First-principles data

## tetragonal TlInTe2 [I4/mcm]
PBEsol results
lowest zone-centre optic mode frequency (negative when imaginary): 22.80 cm⁻¹

## InN6Sc4Y [#5]
PBEsol results
remark: doubtful: it includes the strain energy of another functional's geometry
ΔHf: -1.6 eV atom⁻¹

## Li2ZrTeO6 [R3]
revTPSS results
electron band mass: 0.77 m0

## tungsten disilicide [#225]
PW91 results
remark: doubtful: it includes the strain energy of another functional's geometry
energy relative to the P6222 phase: 748.4 meV atom⁻¹

## Al4CoCu2Pt [#65], ε_biax = +2% in the (100) plane
PBEsol results
V/N: 13 Å³ per atom

## aluminum antimonide [#119]
WC results
ΔHf: 0.0 eV atom⁻¹
measured: AlSb (F-43m): formation enthalpy -12.034 kcal/mol (298 K)

## ordered Al0.5Ga0.5P [#156]
PET-OMat-S (machine-learned potential) results
K0: 79 GPa

## MgZnW2O8 [P2], at 12 GPa
PBE results
V/N: 11 Å³ per atom

## α-PbO2-type germanium dioxide
HSE06+D3(BJ) results
calculated lowest direct band-gap energy E_dir: 3.773 eV
measured: GeO2 (rutile, P42/mnm): band gap 4.6 eV (single crystal, spectroscopic ellipsometry)

## calcium plumbate [#55]
r2SCAN results
calculated lowest direct band-gap energy E_dir: 2.151 eV

## niobium arsenide [#186]
WC results
remark: doubtful
near-Fermi-level density of states (DOS, window half-width ≈ 0.2 eV): 0.728 states/eV per atom

## CsF6NiY [#74]
r2SCAN results
total magnetic moment per atom: 0.0 μB per atom

## Al2B4N5P [#8], at 1.5 GPa
r2SCAN results
near-Fermi-level density of states (DOS, window half-width ≈ 0.4 eV): 0.082 states/eV per atom

## AgCoZn2 [#123]
PBE results
average vF: 4.753 10⁵ m/s

## ordered Hf0.5Zr0.5SSe [#164], uniaxially strained by +2% along [1-100]
HSE06@PBE results
calculated band-gap energy: 1.0 eV

## O4TaW [#65], ε_biax = -1% in the (001) plane
WC results
near-Fermi-level density of states (DOS, window half-width ≈ 0.2 eV): 0.459 states/eV per atom

## Mo6InS8 [R-3]
RPBE results
calculated band-gap energy: 0.0 eV

## CP5Ta6 [#10]
SevenNet-l3i5 (machine-learned potential) results
V/N: 15 Å³ per atom

## CCd2Na4S2 [#123]
r2SCAN results
remark: doubtful: the cell is unstable against strain in DFT
stiffness matrix element C11: 70.05 GPa
stiffness matrix element C12: 43.92 GPa
stiffness matrix element C13: 10.54 GPa
stiffness matrix element C33: 41.36 GPa
stiffness matrix element C44: 12.64 GPa

## LaCuO3 [Pm-3m], started as Pm-3m
WC results
remark: doubtful: it includes the strain energy of another functional's geometry
ΔHf: -2.1 eV atom⁻¹

## Cr2HfMo4Nb [#123], uniaxially strained by +1% along [001]
r2SCAN results
calculated band-gap energy: 0.0 eV

## GaN5O14 [I-4], +4.5% biaxial strain in the (001) plane
r²SCAN+D3(BJ) results
strain perpendicular to the (001) plane: -3.474 %

## B2 YZn
WC results
remark: doubtful: the average over energy may be far from the value at the Fermi level itself, and can even change the other way
near-Fermi-level density of states (DOS, window half-width ≈ 0.2 eV): 1.136 states/eV per atom

## AsBi3Ga2In2 [#44], at 0.5 GPa
r2SCAN results
V/N: 28 Å³ per atom

## PbSn [#123]
r²SCAN+D3(BJ) results
V/N: 30 Å³ per atom

## C2Si2SnTi [#156]
MACE-MPA-0 (machine-learned potential) results
V/N: 14 Å³ per atom

## Sc2MgCdGa2O8 [Pm]
PBEsol results
calculated lowest direct band-gap energy E_dir: 2.524 eV

## Ge2Pd2Sr [#139]
MS2 results
near-Fermi-level density of states (DOS, window half-width ≈ 0.2 eV): 0.538 states/eV per atom

## lanthanum oxytelluride [#139]
GW (G0W0@PBEsol) results
calculated band-gap energy: 3.1 eV

## molybdenum disilicide [#225]
PET-OMAD-S (machine-learned potential) results
V/N: 16 Å³ per atom
measured: MoSi2 (I4/mmm): volume 13.42 Å³/atom (diffraction)

## cubic inverse perovskite Ca3GeO
LDA results
remark: without LO-TO splitting
highest-frequency Γ mode without LO–TO splitting: 378 cm⁻¹

## ordered ZnIn0.5Al1.5O4 [#166]
PBEsol results
electron band mass: 0.30 m0